Compound  Symmetry  experiment  Functional  Volume [Å³ per atom]
scheelite-type AgTcO4  I41/a  volume 13.84 Å³/atom (100 K, diffraction)  r2SCAN  14